First-principles data

## TiIn3 [I4/mmm]
DFT (r2SCAN) results
remark: without LO-TO splitting
highest phonon wavenumber at q = 0 (without LO–TO splitting): 196 cm-1

## D022 TaAl3 [I4/mmm], -1.5% biaxial strain in the (100) plane
PET-OMat-S (machine-learned potential) results
remark: without LO-TO splitting
highest phonon wavenumber at q = 0 (without LO–TO splitting): 357 cm-1

## CsRbSrTe2O8 [#160]
DFT (PBEsol) results
remark: without LO-TO splitting
highest phonon wavenumber at q = 0 (without LO–TO splitting): 821 cm-1

## Cr3N [#182], (0001)-plane biaxial strain: -3%
hybrid DFT (HSE06) results
remark: without LO-TO splitting
highest phonon wavenumber at q = 0 (without LO–TO splitting): 730 cm-1

## BeIn2SiN4 [I-42m]
SevenNet-0 (machine-learned potential) results
remark: without LO-TO splitting
highest phonon wavenumber at q = 0 (without LO–TO splitting): 705 cm-1

## NiRu2 [#164]
SevenNet-l3i5 (machine-learned potential) results
remark: without LO-TO splitting
highest phonon wavenumber at q = 0 (without LO–TO splitting): 212 cm-1

## Mg2YN [#166]
PET-OMat-S (machine-learned potential) results
remark: without LO-TO splitting
highest phonon wavenumber at q = 0 (without LO–TO splitting): 425 cm-1

## CsBa2O6At [R-3], on the lattice of RbBa2O6At
DFT (PBEsol) results
remark: without LO-TO splitting
highest phonon wavenumber at q = 0 (without LO–TO splitting): 649 cm-1

## Bi4Te3O4 [Amm2]
SevenNet-l3i5 (machine-learned potential) results
remark: without LO-TO splitting
highest phonon wavenumber at q = 0 (without LO–TO splitting): 319 cm-1

## α-Ta2C [P-3m1], -0.8% biaxial strain in the (11-20) plane
hybrid DFT (HSE06) results
remark: without LO-TO splitting
highest phonon wavenumber at q = 0 (without LO–TO splitting): 696 cm-1

## Mg2GaGe [#38]
PET-MAD-S 1.6 (machine-learned potential) results
remark: without LO-TO splitting
highest phonon wavenumber at q = 0 (without LO–TO splitting): 288 cm-1

## MnRh2Sb [Fm-3m], on the lattice of MnCo2Sb
DFT (r2SCAN) results
remark: without LO-TO splitting
highest phonon wavenumber at q = 0 (without LO–TO splitting): 280 cm-1

## Au2AgNiIn2 [#5], +3% equibiaxial strain in (010), other strain components zero
DFT (PBEsol) results
remark: without LO-TO splitting
highest phonon wavenumber at q = 0 (without LO–TO splitting): 198 cm-1

## SrPbHf2O6 [#44], +1% [001] uniaxial strain
DFT (PBEsol) results
remark: without LO-TO splitting
highest phonon wavenumber at q = 0 (without LO–TO splitting): 792 cm-1

## beta-PbO [#57], (100)-plane biaxial strain: +0.5%
DFT (LDA) results
remark: without LO-TO splitting
highest phonon wavenumber at q = 0 (without LO–TO splitting): 425 cm-1

## K4Na2PAs [#187]
DFT (r2SCAN) results
remark: without LO-TO splitting
highest phonon wavenumber at q = 0 (without LO–TO splitting): 173 cm-1

## Ga3SiCN3 [#6]
r2SCAN+D3(BJ)-ATM results
remark: without LO-TO splitting
highest phonon wavenumber at q = 0 (without LO–TO splitting): 803 cm-1

## CsCl-type LiPd
DFT (LDA) results
remark: without LO-TO splitting
highest phonon wavenumber at q = 0 (without LO–TO splitting): 410 cm-1

## hexagonal WSi2, +0.8% [11-20] uniaxial strain
N12 results
remark: without LO-TO splitting
highest phonon wavenumber at q = 0 (without LO–TO splitting): 418 cm-1
lab value: WSi2 (I4/mmm): highest zone-centre phonon 450 cm⁻¹ (film, Raman scattering)

## CaMnBr5Cl [P1]
r2SCAN+rVV10 results
remark: without LO-TO splitting
highest phonon wavenumber at q = 0 (without LO–TO splitting): 315 cm-1

## TiBiS2 [#187]
DFT (PBEsol) results
remark: without LO-TO splitting
highest phonon wavenumber at q = 0 (without LO–TO splitting): 411 cm-1

## Ti4RuPd [#123], -3% equibiaxial strain in (001), other strain components zero
DFT (PBEsol) results
remark: without LO-TO splitting
highest phonon wavenumber at q = 0 (without LO–TO splitting): 350 cm-1

## HRhS2 [#31], (010)-plane biaxial strain: -1%
rVV10 results
remark: without LO-TO splitting
highest phonon wavenumber at q = 0 (without LO–TO splitting): 2494 cm-1

## Pb3GeSe4 [#166]
PET-MAD-S 1.6 (machine-learned potential) results
remark: without LO-TO splitting
highest phonon wavenumber at q = 0 (without LO–TO splitting): 176 cm-1